Simulation summary

CV2 (P-3m1, #164); PBEsol; mean atomic volume: 10.6 A^3/atom [experiment: CV2 (Pbcn): volume = 10.99 Å³/atom (diffraction)]